Simulation summary

Task: estimate the DFT (LDA) result for BaSm2Ti4O12 (Pm).
Answer: E_f -3.59 eV/atom

Q: What does rVV10 give for skutterudite PrRu4P12?
A: The E_f is -0.60 eV/atom.

Q: What does HSEsol give for beta-CdTeO3 (Pnma)?
A: The E_f is -1.14 eV/atom.
Measurements on CdTeO3 (amorphous) find a formation enthalpy of -618 kJ/mol.

Q: What does HSE06, corrected for spin-orbit coupling give for L12 uranium trialuminide?
A: The E_f is -0.48 eV/atom.
Experiment gives UAl3 (Pm-3m) a formation enthalpy of -114.3 kJ/mol, or -0.2962 eV/atom.

Q: What does rev-vdW-DF2 give for Cs2HgSn3Se8 (P2_12_12_1)?
A: The E_f is -0.59 eV/atom.

Q: What does DFT (PBE) give for BaPd(IO3)4 (P1)?
A: The E_f is -0.69 eV/atom.

Task: estimate the DFT (r2SCAN) result for rubidium hexaiodotellurate (Fm-3m).
Answer: E_f -0.89 eV/atom

Q: What does DFT (PBEsol) give for gadolinium gallium garnet (Ia-3d)?
A: The E_f is -2.59 eV/atom.

Q: What does revTPSS give for BiCu3S3 (P2_12_12_1) (remark: it relaxed far from the starting structure)?
A: The E_f is -0.14 eV/atom.
As measured, it has a formation enthalpy of -209.9 kJ/mol (powder, 298 K, EMF with solid electrolyte).

Task: estimate the rVV10 result for YFe3 (R-3m).
Answer: E_f -0.07 eV/atom

Q: What does PBE+D3 give for aluminum molybdate (P2_1/c) (remark: D3 may have made this false)?
A: The E_f is -2.29 eV/atom.

Q: What does BEEF-vdW give for C15 ZrMo2 (Fd-3m)?
A: The E_f is -0.13 eV/atom.
When ZrMo2 (Fd-3m) is measured, the formation enthalpy is -17.4 kJ/mol, or -0.06011 eV/atom (powder, high-temperature direct synthesis calorimetry).

Task: estimate the revPBE+D3 result for cotunnite (lead dichloride).
Answer: E_f -1.33 eV/atom
In the lab, it shows a formation enthalpy of -85.68 kcal/mol (298 K).

Task: estimate the PBE0 result for Ni3Ti-type HfPd3.
Answer: E_f -1.03 eV/atom
As measured, it has a formation enthalpy of -0.917 eV per atom.

Task: estimate the HSEsol result for corundum-type Mg4Nb2O9.
Answer: E_f -2.92 eV/atom
Experiment gives Mg4Nb2O9 (P-3c1) a formation enthalpy of -4424 kJ/mol (powder, DSC heat of reaction of MgO with Nb2O5).

Task: estimate the rev-vdW-DF2 result for Rb2AgVS4 (Fddd).
Answer: E_f -1.02 eV/atom

Task: estimate the RPBE result for alpha-BFO.
Answer: E_f -1.08 eV/atom

Task: estimate the PET-OMATPES (a learned potential that was trained on r²SCAN), at its own relaxed structure and not DFT's result for AlCl3 (C2/m).
Answer: E_f -1.77 eV/atom
As measured, it has a formation enthalpy of -704.3 kJ/mol (298.15 K, evaluated thermochemical table).

Q: What does SCAN give for Y5Pb3 (P6_3/mcm)?
A: The E_f is -0.84 eV/atom.
In the lab, it shows a formation enthalpy of -535.2 kJ/mol (direct isoperibol calorimetry).

Task: estimate the vdW-DF3-opt2 result for GdAg2 (I4/mmm).
Answer: E_f -0.31 eV/atom

Q: What does hybrid DFT (HSE06) give for A15 triniobium aluminide (Pm-3n)?
A: The E_f is -0.24 eV/atom.
As measured, it has a formation enthalpy of -77 kJ/mol (powder, 298 K, Knudsen effusion vapour pressure).

Task: estimate the revPBE result for AlB2-type lutetium diboride.
Answer: E_f -0.67 eV/atom

Q: What does OFR2 give for cubic cobalt diselenide?
A: The E_f is -0.37 eV/atom.
Experiment gives it a formation enthalpy of -105.5 kJ/mol (298.15 K, selected mean of calorimetric and electrochemical cell values).

Task: estimate the optB88-vdW result for Ni31Si12 (P321).
Answer: E_f -0.42 eV/atom
As measured, Ni31Si12 (P321) has a formation enthalpy of -0.4459 eV/atom.

Task: estimate the DFT (r2SCAN) result for InAlP2 (I-42d).
Answer: E_f -0.56 eV/atom

Task: estimate the r²SCAN+D3 result for YAlO3 (Pnma).
Answer: E_f -3.70 eV/atom
In experiments on it, the formation enthalpy is -1813.4 kJ/mol, or -3.7589 eV/atom (perovskite, 298 K).

Task: estimate the DFT (LDA) result for tetragonal CsAuBr3 perovskite (I4/mmm).
Answer: E_f -0.90 eV/atom

Q: What does r²SCAN+D4 give for Sr5Nb4O15 (P-3c1)?
A: The E_f is -3.26 eV/atom.

Q: What does optB88-vdW give for PtCu3 (Pm-3m)?
A: The E_f is -0.14 eV/atom.
Experimentally, it has a formation enthalpy of -43.19 kJ/mol (powder, direct synthesis calorimetry).

Q: What does hybrid DFT (HSE06) give for SnP2S6 (R3)?
A: The E_f is -0.32 eV/atom.

Task: estimate the DFT (PBE) result for LaSbS2Br2 (P2_1/c).
Answer: E_f -1.33 eV/atom

Q: What does vdW-DF2 give for chalcopyrite copper gallium telluride (I-42d)?
A: The E_f is -0.31 eV/atom.
When CuGaTe2 (I-42d) is measured, the formation enthalpy is -168.2 kJ/mol.